Calculated properties

[PBE] MgMnSSe [Pmm2, orthorhombic], on the lattice of MgZnSSe: net spin moment = 1.25 Bohr magnetons per atom
[LDA] V2O2Se [I41md], at 4.5 GPa: net spin moment = 0.00 Bohr magnetons per atom
[PBE+U] Sr2CoReO6 [I4/m]: net spin moment = 0.00 Bohr magnetons per atom
[PBE] LiFePO4 [I-4], spins alternating (001) planes: net spin moment = 0.00 Bohr magnetons per atom [measured: LiFePO4 (orthorhombic olivine, Pnma): saturation moment per atom = 0.6286 μB (single crystal, in a saturating field, 5 K, pulsed-field magnetization)]
[r2SCAN] CoZnVO4 [P4_122, tetragonal]: net spin moment = 0.00 Bohr magnetons per atom
[PBE] Zr2Ni3Si4 [Cmce, orthorhombic]: net spin moment = 0.00 Bohr magnetons per atom
[r2SCAN] SrInCoO4 [P-6, hexagonal]: net spin moment = 0.19 Bohr magnetons per atom
[r²SCAN+rVV10] MoSn2S6 [C2/m], +2% uniaxial strain along [100]: net spin moment = 0.17 Bohr magnetons per atom
[r2SCAN] PtNi2 [Cmcm, orthorhombic]: net spin moment = 0.64 Bohr magnetons per atom
[r2SCAN] Ba3Ti4Mn2O15 [C2/m]: net spin moment = 0.00 Bohr magnetons per atom
[PBE] BaSrRu2O6 [P4/mmm, tetragonal], -2% uniaxial strain along [110]: net spin moment = 0.37 Bohr magnetons per atom
[revPBE] Fe2AlB2 MAB phase: net spin moment = 0.55 Bohr magnetons per atom [measured: saturation moment per atom = 0.5 μB (orthorhombic AlFe2B2 type, powder, SQUID magnetometry)]